Calculated properties

rev-vdW-DF2 run on zircon-type lutetium phosphate [I41/amd, #141] finished: compression modulus = 156 GPa; vs observed: bulk modulus 169.3 GPa (Hill average of elastic constants measured by Brillouin scattering)
r2SCAN run on filled skutterudite LaFe4Sb12 finished: compression modulus = 72 GPa; vs observed: bulk modulus 89 GPa (skutterudite, 298 K, 99% dense)
vdW-DF-cx run on HfGeO4 [I41/a] finished: compression modulus = 235 GPa; vs observed: bulk modulus 242 GPa (high-pressure angle-dispersive powder X-ray diffraction)
vdW-DF2 run on wurtzite cadmium selenide finished: compression modulus = 38 GPa; vs observed: bulk modulus 53 GPa (wurtzite)
rev-vdW-DF2 run on orthorhombic perovskite NaOsO3 finished: compression modulus = 159 GPa; vs observed: bulk modulus 152 GPa (orthorhombic perovskite, synchrotron XRD compression to 41 GPa)
HSE06 run on rock-salt cesium hydride [Fm-3m, #225] finished: compression modulus = 10 GPa; vs observed: bulk modulus 8 GPa (NaCl structure)
HSE06 run on α-quartz-type gallium arsenate [P3121, #152] finished: compression modulus = 35 GPa
PET-OMat, Reuss's bound at 300 K, on a structure that the potential relaxed and DFT didn't run on Na (sodium) [Im-3m, #229] finished: compression modulus = 6 GPa; vs observed: bulk modulus 6.967 GPa (bcc, 298 K, annealed)